First-principles data

In the lab, Ag (Fm-3m) shows a shear modulus of 28 GPa (approximate), a Young's modulus of 83 GPa (fcc), a C11 of 124 GPa (A1, single crystal, 298 K, adiabatic), a C12 of 89.4 GPa (single crystal), a C44 of 46.1 GPa and a Poisson's ratio of 0.38 (bulk). fcc elemental silver was studied in SevenNet-0 (machine-learned potential), where its shear modulus (VRH average) equals 15.75 GPa, its Young's modulus E in the Hill approximation equals 44.68 GPa, its c11 equals 104.2 GPa, its c12 equals 84.42 GPa, its c44 equals 21.50 GPa and its Poisson's ratio νH in the Hill approximation equals 0.418.
ordered In0.5Al0.5N (space group P3m1) was studied in CHGNet 0.3.0 (machine-learned potential), where its shear modulus (VRH average) equals 56.47 GPa, its Young's modulus E in the Hill approximation equals 151.9 GPa, its c11 equals 249.8 GPa, its c12 equals 117.0 GPa, its c13 equals 112.8 GPa and its c33 equals 284.7 GPa.
Within MACE-MPA-0 (machine-learned potential), Ti3NO3 (space group R-3m) is found to have a shear modulus (VRH average) of 48.99 GPa, a Young's modulus E in the Hill approximation of 134.9 GPa, a c11 of 255.7 GPa, a c12 of 166.5 GPa, a c13 of 137.8 GPa and a c33 of 254.6 GPa.
Li4Au2GaPb (space group R3m) was studied in MACE-MPA-0 (machine-learned potential), where its shear modulus (VRH average) equals 20.54 GPa, its Young's modulus E in the Hill approximation equals 54.02 GPa, its c11 equals 96.50 GPa, its c12 equals 32.36 GPa, its c13 equals 27.13 GPa and its c33 equals 75.10 GPa.